Computed values

Sr-Cu compound SrCu (R-3m, #166), -3% uniaxial strain along [0001], other dimensions held
functional: HSE
lowest zone-center optical phonon frequency (negative if imaginary): 71.60 cm-1

Mn-Fe-Zn compound Mn2FeZn (P4/mmm, #123)
functional: GGA-PBEsol
lowest zone-center optical phonon frequency (negative if imaginary): 121.0 cm-1

Ru-Al compound Ru2Al3 (I4/mmm, #139), +1% uniaxial strain along [100]
functional: r²SCAN+rVV10+SOC
density of states within about 0.2 eV of the Fermi energy: 0.245 states/eV per atom
strain-induced change in total energy: 1.158 meV/atom
σ (uniaxial, tension positive): 2.759 GPa

ferroelectric LiNbO3 (R3c), +1% biaxial strain in the (11-20) plane, other dimensions held
functional: N12
theoretical direct band gap: 3.665 eV
experiment: unstrained LiNbO3 (R3c): smallest direct gap 4.12 eV (optical absorption)

Al2NP (P-4m2, #115), -2.4% uniaxial strain along [100]
functional: r²SCAN
theoretical energy gap: 0.0 eV

indium(I) selenide (P-3m1, #164)
functional: HSE03
remark: without LO-TO splitting
top zone-centre optical mode: 116 cm-1

ZrSiC2 (P3m1, #156)
functional: GGA-PBEsol
lowest zone-center optical phonon frequency (negative if imaginary): 165.6 cm-1

calcium nickel nitride (P4_2/mmc, #131)
functional: SevenNet-l3i5 (machine-learned potential)
cell volume per atom: 15 A^3/atom
experiment: volume 14.98 Å³/atom (diffraction)

Be4SO7 (F-43m, #216)
functional: HSE
theoretical energy gap: 2.7 eV

PbZn3S4 (P-43m)
functional: WC
theoretical energy gap: 0.6 eV

AlBNP (P3m1), at 5 GPa
functional: GGA-PBEsol
cell volume per atom: 11 A^3/atom

Ni4Ag (C2/m)
functional: HSE
net magnetic moment μ: 0.7 Bohr magnetons per atom

CsNa2BN2 (I4/mmm, #139)
functional: RPA@r²SCAN
ΔEf: -0.6 eV atom⁻¹

selenium monosulfide (P1, #1)
functional: PET-MAD-S 1.6+D3(BJ) (machine-learned potential)
remark: doubtful: it relaxed to a cell whose proportions differ from the given one's by over 8%; without LO-TO splitting
top zone-centre optical mode: 437 cm-1

ordered Na0.5Li0.5TaS2 (P-3m1, #164)
functional: TPSS
me*: 0.51 m0

strontium magnesium arsenide (SrMg5As4) (P-3m1, #164)
functional: PET-OMAD-S (machine-learned potential)
shear modulus (VRH average): 28.05 GPa
VRH Young's modulus: 71.15 GPa
second-order elastic constant C11: 93.39 GPa
second-order elastic constant C12: 42.69 GPa
second-order elastic constant C13: 26.99 GPa
second-order elastic constant C33: 83.42 GPa

Ru-Ga compound RuGa2 (Fddd, #70), +2% biaxial strain in the (100) plane
functional: r²SCAN-L
strain-induced change in total energy: 9.067 meV/atom
⟨σ∥⟩ (tension positive): 6.023 GPa

Rb2CdF4 (I4/mmm), -0.8% biaxial strain in the (001) plane
functional: HSE
theoretical direct band gap: 7.045 eV

molybdenum lead antimonide (Mo2Pb3Sb) (Fmm2, #42)
functional: HSE
cell volume per atom: 22 A^3/atom

pentacopper silicide (P-62m, #189), -2% uniaxial strain along [11-20]
functional: HSE
lowest zone-center optical phonon frequency (negative if imaginary): 99.41 cm-1

yttrium cobalt phosphide (YCoP2) (I-4m2, #119)
functional: PET-OMat-S (machine-learned potential)
B0: 124 GPa

ordered AlP0.8As0.2 (I-4m2, #119)
functional: GGA-PBEsol
long-wavelength index of refraction (isotropic average): 2.925

Al-W-V compound Al3W2V (P4/mmm, #123)
functional: PBEsol+DMFT
max. long-lived d moment (PM state): 0.696 Bohr magnetons
largest instantaneous d-shell magnetic moment: 2.026 Bohr magnetons
quasi-particle mass in units of the bare band mass: 1.281

Hf-Rh-Zn compound HfRh2Zn (Immm, #71)
functional: SOGGA11
cell volume per atom: 16 A^3/atom

Cd4MgS4Se (R3m), +2.4% biaxial strain in the (11-20) plane, other dimensions held
functional: HSE
theoretical direct band gap: 1.657 eV

rubidium bismuth indium iodide (RbBiIn2I6) (R3, #146)
functional: r²SCAN
remark: without LO-TO splitting
top zone-centre optical mode: 106 cm-1

CaGaAlSe2S2 (P21), +1.6% biaxial strain in the (010) plane
functional: GGA-PBEsol
cell volume per atom: 25 A^3/atom

ordered W0.8Mo0.2C (Amm2, #38)
functional: GGA-PBEsol
B0: 401 GPa

4H-silicon carbide (P6_3mc, #186), at 7.5 GPa
functional: HSE
theoretical direct band gap: 4.467 eV
experiment: SiC (cubic, F-43m) at ambient pressure: smallest direct gap 6.0 eV (300 K)

ordered Cd0.8Zn0.2Se0.2Te0.8 (I-4m2, #119), -2.25% biaxial strain in the (001) plane, other dimensions held
functional: DFT-LDA
strain-induced change in total energy: 10.92 meV/atom
⟨σ∥⟩ (tension positive): -2.638 GPa

strontium calcium bismuth oxide (Sr2Ca3Bi2O2) (P-4m2, #115)
functional: MACE-MPA-0 (machine-learned potential)
ΔEf: -1.8 eV atom⁻¹

ordered AlP0.5As0.5 (P-4m2, #115)
functional: r²SCAN
lattice constant a: 3.940 Å
cell parameter along the c axis: 5.573 Å
theoretical density: 3.068 g/cm3
average nearest-neighbor distance ⟨dNN⟩: 2.400 Å
minimum first-shell distance around As: 2.440 Å
longest center-to-vertex distance in the As coordination polyhedron: 2.440 Å